Computed values

r²SCAN run on Ti2PdAu [Fm-3m, no. 225] finished: volume = 16 Å³ per atom
SevenNet-0+D3(BJ) (machine-learned potential) run on RbCsS [P4/nmm, no. 129] finished: volume = 39 Å³ per atom
r2SCAN+SOC run on LuAl2Si2 [P-3m1], -0.8% biaxial strain in the (0001) plane finished: volume = 19 Å³ per atom
r2SCAN-L run on TaWZr2C4 [Pmm2, no. 25] finished: volume = 12 Å³ per atom
r2SCAN+D3(BJ) run on TiZrSnS6 [Cm, no. 8], (001)-plane biaxial strain: +0.8% finished: volume = 22 Å³ per atom
AM05 run on Sr2Ru4Si2AsP [Amm2, no. 38], -2% axial strain in the [010] direction finished: volume = 18 Å³ per atom
SevenNet-l3i5 (machine-learned potential) run on ilmenite-type sodium niobate finished: volume = 13 Å³ per atom [measured: volume = 12.83 Å³/atom (diffraction)]
MACE-MPA-0 (machine-learned potential) run on Ba2TaSnO6 [P4/mmm, no. 123], at p = 8 GPa finished: volume = 14 Å³ per atom
DFT-LDA run on Sn2Bi2Te4S [Cm, no. 8] finished: volume = 32 Å³ per atom
SevenNet-l3i5 (machine-learned potential) run on strontium orthosilicate [I4/mmm, no. 139] finished: volume = 12 Å³ per atom
SOGGA11 run on CdHgSTe [Cm, no. 8] finished: volume = 33 Å³ per atom
r2SCAN+rVV10 run on Mn2CoIn [F-43m, no. 216], (111)-plane biaxial strain: -1% (remark: not the ground state) finished: volume = 14 Å³ per atom
GGA-PBEsol run on Ba2WO5 [Pnma], +1% uniaxial strain along [001] finished: volume = 15 Å³ per atom
r²SCAN run on Nb8CuAg3 [I4mm, no. 107] finished: volume = 17 Å³ per atom
WC run on Mg2CdTe2Se [Cmc21, no. 36] finished: volume = 32 Å³ per atom
r2SCAN+SOC run on CaZn5Te6 [P-31m] finished: volume = 25 Å³ per atom
revTPSS run on Cu3Al [I4/mmm] finished: volume = 12 Å³ per atom
GGA-PBEsol run on AlGa3Sb3P [R3m, no. 160] finished: volume = 26 Å³ per atom
PET-OMAD-S (machine-learned potential) run on CdGaPSe [R3m, no. 160] finished: volume = 24 Å³ per atom
DFT-LDA run on hexagonal zinc telluride [P63mc, no. 186], -0.75% axial strain in the [11-20] direction finished: volume = 27 Å³ per atom [measured: unstrained ZnTe (P63mc): volume = 27.59 Å³/atom (diffraction)]
r²SCAN run on GaAl4Sb5 [I-4, no. 82] finished: volume = 29 Å³ per atom
optB88-vdW run on CuZrSe2 [P-3m1, no. 164] finished: volume = 20 Å³ per atom
TPSSh run on K3YI6 [R-3, no. 148] finished: volume = 50 Å³ per atom
GGA-PBEsol run on copper aluminum disulfide [R-3m, no. 166] finished: volume = 18 Å³ per atom [measured: CuAlS2 (I-42d): volume = 18.38 Å³/atom (diffraction)]
PBE0 run on Cs2PbF6 [P-3m1, no. 164], at p = 4.5 GPa finished: volume = 18 Å³ per atom
DFT-LDA run on Ta3Pt [Pm-3n, no. 223] finished: volume = 17 Å³ per atom
MS0 run on Ti3O [R-3c, no. 167] finished: volume = 14 Å³ per atom [measured: Ti3O (P-31c): volume = 13.72 Å³/atom (diffraction)]
GGA-PBEsol run on FrCs4HBr4 [I4/m, no. 87], -1.5% axial strain in the [100] direction finished: volume = 44 Å³ per atom
GGA-PBEsol run on Li2CuAs [P63/mmc, no. 194] finished: volume = 15 Å³ per atom
vdW-DF3-opt1 run on magnesium telluride [Fm-3m, no. 225] finished: volume = 26 Å³ per atom [measured: MgTe (P63mc): volume = 32.42 Å³/atom (diffraction)]
r²SCAN run on LaRhAs [P63/mmc, no. 194] finished: volume = 22 Å³ per atom [measured: LaRhAs (I41md): volume = 21.84 Å³/atom (diffraction)]
r2SCAN+SOC run on TlPF6 [R-3] finished: volume = 14 Å³ per atom [measured: TlPF6 (Pa-3): volume = 15.64 Å³/atom (diffraction)]